First-principles data

compound & space group & case & method & remark & result & expt. \\
\hline
InGaSSe & - & 2D slab & HSE06@PBE & doubtful & IP 6.38 eV & - \\
trigonal Hf$_2$S$_2$TeSe & P3m1 & (2,2) superlattice & rev-vdW-DF2 & - & density of states within about 0.4 eV of the Fermi energy 0.149 states/eV per atom & - \\
VCrMo2N4 & P-3m1, trigonal & superlattice with 2/2 periodicity & PBE & doubtful & density of states within about 0.4 eV of the Fermi energy 0.585 states/eV per atom & - \\
WO3 & P4/nmm & - & r2SCAN & - & cell volume per atom 13.9 Å3/atom & volume = 13.83 Å³/atom (diffraction) \\
trigonal K$_2$SnGeSb$_2$ & P3m1 & (1,1) superlattice & PBEsol & - & calculated band gap 0.19 eV & - \\
tetragonal HfScN$_2$ & P4/mmm & (1,1) superlattice & PBE & - & Debye characteristic temperature from elastic data 641.2 K & - \\
hexagonal FeCo$_2$ & P$\bar{6}$m2 & - & PBE & - & magnetization M 1.87 μB/atom & - \\
orthorhombic PdAuBi$_8$ & C222 & - & PW91 & - & density of states within about 0.4 eV of the Fermi energy 0.546 states/eV per atom & - \\